Calculated properties

Compound, Symmetry, Case, lab value, Functional, Remark, Result
Na2PtSe2 (sodium platinum selenide), No. 36, -, -, hybrid DFT (HSE06), -, calculated largest eigenvalue gap in the neighborhood of the Fermi level 1.831 eV; calculated energy gap between occupied and unoccupied states 1.831 eV
rhombohedral LaGaO3, -, "vanadium on the lanthanum site, 1 out of 6", undoped LaGaO3 (Pnma): band gap 4.4 eV, BEEF-vdW, -, calculated largest eigenvalue gap in the neighborhood of the Fermi level 1.498 eV; calculated energy gap between occupied and unoccupied states 0.345 eV
Al4N3P, Cmc21, "O substituting for N (site 1 of 2), 1 in 18", -, hybrid DFT (HSE06), -, calculated largest eigenvalue gap in the neighborhood of the Fermi level 1.222 eV; calculated energy gap between occupied and unoccupied states 1.222 eV; net spin magnetic moment per cell 1 μ_B; highest spin moment of any atom 0.084 μ_B
Tl2InBiBr6 (thallium indium bismuth bromide), No. 146, -, -, DFT (PBEsol), -, calculated largest eigenvalue gap in the neighborhood of the Fermi level 1.327 eV; calculated energy gap between occupied and unoccupied states 1.327 eV
GeBi4Te7, P-3m1, "Y substituting for Bi (site 2 of 2), 1 in 16", "undoped GeBi4Te7 (layered, alternating Bi2Te3 quintuple and GeBi2Te4 septuple layers, PbBi4Te7 type, P-3m1): band gap 0.17 eV (single crystal, 23 K, ARPES)", r2SCAN+rVV10, -, calculated largest eigenvalue gap in the neighborhood of the Fermi level 0.932 eV; calculated energy gap between occupied and unoccupied states 0.932 eV
PbI2 (lead iodide), -, "Sn_{Pb} defect in a sheet, 1 out of 12", -, HISS, -, calculated largest eigenvalue gap in the neighborhood of the Fermi level 3.031 eV; calculated energy gap between occupied and unoccupied states 3.031 eV
CsAgPbF6, P312, "Ga substituting for Pb, 25% Ga", -, hybrid DFT (HSE06), doubtful: the cell isn't fully relaxed, calculated largest eigenvalue gap in the neighborhood of the Fermi level 2.151 eV; calculated energy gap between occupied and unoccupied states 1.818 eV; net spin magnetic moment per cell 1 μ_B; highest spin moment of any atom 0.638 μ_B
Ca3PBr3, No. 221, "Cu_{Ca} defect, 8.33% Cu doping", -, DSH, doubtful, calculated largest eigenvalue gap in the neighborhood of the Fermi level 3.106 eV
SrRu2O6 (strontium ruthenium oxide), No. 162, "Re_{Ru} defect, 1 out of 6", "undoped SrRu2O6 (P-31m): band gap 0.4 eV (single crystal, 10 K, Ru L3 RIXS)", DFT (r2SCAN), -, calculated largest eigenvalue gap in the neighborhood of the Fermi level 0.469 eV; calculated energy gap between occupied and unoccupied states 0.000 eV
RbCdInCl6 (rubidium cadmium indium chloride), No. 149, "H_{i}⁰ defect, 27 atoms per supercell", -, r2SCAN+D4, -, calculated largest eigenvalue gap in the neighborhood of the Fermi level 2.625 eV; calculated energy gap between occupied and unoccupied states 0.647 eV
TlCdSbBr6, P312, "neutral H interstitial, 27-atom cell", -, CAM-B3LYP, -, calculated largest eigenvalue gap in the neighborhood of the Fermi level 4.672 eV; calculated energy gap between occupied and unoccupied states 4.672 eV; net spin magnetic moment per cell 1 μ_B; highest spin moment of any atom 0.611 μ_B
Ge2SeTe, -, "nanosheet, biaxially strained in-plane by +0.75%", -, hybrid DFT (HSE06), -, calculated largest eigenvalue gap in the neighborhood of the Fermi level 1.000 eV; calculated energy gap between occupied and unoccupied states 1.000 eV